CaNiF6 (R-3), +3.6% biaxial (11-20) strain at constant perpendicular cell length by HSE06 => onset energy of strong light absorption (abs. coeff. 10/μm) 4.515 eV, reflectance at 589 nm 5.642 %, real part of the complex refractive index at 589 nm 1.623, Im(ñ) at 589 nm 0.000, real part of the complex refractive index at 193 nm 2.323, Im(ñ) at 193 nm 0.039
Cs2NaFeBr6 (Fm-3m) by r²SCAN (remark: not the ground state) => largest single-site spin moment (m_max) 4.005 Bohr magnetons
La3Mn2N3P2 (I4/mmm) by PBEsol => lowest zone-centre optic mode frequency (negative when imaginary) 90.02 cm-1
iron diindium tetrasulfide (I-4) by LDA => near-Fermi-level density of states (DOS, window half-width ≈ 0.2 eV) 0.555 states/eV per atom, spin polarization near EF -99.99 %, largest single-site spin moment (m_max) 3.122 Bohr magnetons
Ti4Mn3Fe (P4/mmm) by optB88-vdW => near-Fermi-level density of states (DOS, window half-width ≈ 0.4 eV) 1.083 states/eV per atom
CrCu2 (I4/mmm) by MACE-MPA-0 (machine-learned potential) (remark: not the ground state) => formation enthalpy 0.24 eV per atom
CrMn3 (Pm-3m) by PBEsol => average volume per atom 10.6 Å³/atom
Cd3STe2 (Imm2) by PET-OMAD-S (machine-learned potential) => formation enthalpy -0.44 eV per atom
Cs2AuH5 (I4mm), -2% isotropic strain within the (001) plane by r²SCAN => harmonic mean of the directional hole effective masses 1.389 m_e, E_strain 0.994 meV atom⁻¹, direction-averaged in-plane stress σip (positive for tension) -0.348 GPa
CrCo2 (Pnma), on the lattice of CrRh2 by r²SCAN => spin polarization near EF 6.94 %, largest single-site spin moment (m_max) 2.963 Bohr magnetons
BaCdPCl (R3m) by PET-MAD-S 1.6 (machine-learned potential) => lowest zone-centre optic mode frequency (negative when imaginary) 72.45 cm-1
WCo4Pt (F-43m) by PBEsol+DMFT => maximum long-time d-shell magnetic moment in the paramagnetic phase 0.445 Bohr magnetons, maximum instantaneous local moment of a d shell 1.503 Bohr magnetons, quasi-particle mass in units of the bare band mass 1.620
Ni2CuAl (P4/mmm) by HSE06 => elastic-constant Debye temperature TD 476.4 K
Sr2BO3Br (P321) by HSE06 => average volume per atom 22.9 Å³/atom
NbMoWSSe5 (Cm) by LDA => near-Fermi-level density of states (DOS, window half-width ≈ 0.2 eV) 0.369 states/eV per atom
MgRuCuZn (Pmmm) by PBEsol => near-Fermi-level density of states (DOS, window half-width ≈ 0.2 eV) 0.437 states/eV per atom, average electron speed at the Fermi level 4.246 10⁵ m/s
Ag2FeSnS4 (Fmm2), +2% biaxial (001) strain at constant perpendicular cell length by PBEsol => largest single-site spin moment (m_max) 3.113 Bohr magnetons, E_strain 6.981 meV atom⁻¹, direction-averaged in-plane stress σip (positive for tension) 2.554 GPa
C2H2BClF3N (P-1), 1.5 GPa by r2SCAN+D3(BJ) (remark: doubtful: two programs disagree under rVV10) => harmonic mean of the directional hole effective masses 4.251 m_e
silicon monotelluride (C2), under uniaxial strain of +0.5% in the [100] direction by HISS => calculated energy band gap 1.02 eV [measured: unstrained SiTe (amorphous): optical gap 1.24 eV (mobility edge to mobility edge transition, pump-probe reflectivity)]
Pb4HgSe5 (I4/mmm) by HSE06 (remark: doubtful: it includes the strain energy of another functional's geometry) => formation enthalpy -0.49 eV per atom
Zn2GeSn3O6 (Cm) by r²SCAN => average volume per atom 16.4 Å³/atom
tin(IV) oxide (Fd-3m), applied [110]–[001] shear of +1.5% by GLLB-SC => calculated minimum direct band gap 4.456 eV [measured: unstrained SnO2 (rutile, P42/mnm): band gap 3.5 eV]
CuAsTe3 (Cmc21) by LDA => formation enthalpy 0.05 eV per atom
NiS2 (P-3m1) by vdW-DF-cx => formation enthalpy -0.59 eV per atom [measured: NiS2 (Pa-3): formation enthalpy -140 kJ/mol (298 K)]
TiCuAgF8 (P3m1), at 12 GPa by r²SCAN => average volume per atom 11.6 Å³/atom
Cu7Sn3 (C2/m) by MACE-MPA-0 (machine-learned potential) => Hill shear modulus 19.42 GPa, polycrystalline Young's modulus (Hill) 54.69 GPa, VRH Poisson's ratio 0.408, polycrystalline longitudinal elastic wave velocity vl 3.791 km/s, speed of sound (shear waves, polycrystal) 1.492 km/s, elastic-constant Debye temperature TD 203.0 K
RuNi2AgCu4 (R-3m) by BEEF-vdW => near-Fermi-level density of states (DOS, window half-width ≈ 0.2 eV) 0.841 states/eV per atom, spin polarization near EF -38.83 %, largest single-site spin moment (m_max) 1.055 Bohr magnetons
W4Mo3 (I4/mmm), under uniaxial strain of +2% in the [110] direction by r²SCAN => lattice constant a 3.185 Å, c-axis lattice parameter 22.07 Å, density ρ 15.19 g/cm3, mean nearest-neighbour distance 2.722 Å, minimum distance from W to its nearest neighbors 2.722 Å, maximum first-shell W–neighbour separation r_max 2.777 Å
Ba2PdS (R-3m) by optB86b-vdW => calculated minimum direct band gap 0.851 eV
PbZn3S2Se2 (Cmm2) by PBEsol => low-frequency dielectric constant 14.1
Ba4AsS3 (Pm-3m), +3.6% isotropic strain within the (111) plane by r²SCAN => near-Fermi-level density of states (DOS, window half-width ≈ 0.2 eV) 0.574 states/eV per atom, direction-averaged in-plane stress σip (positive for tension) 2.091 GPa
lead hafnium oxide (R-3) by PBE0-1/3 => calculated minimum direct band gap 6.172 eV [measured: PbHfO3 (perovskite, Pbam): band gap 3.4 eV (optical measurement)]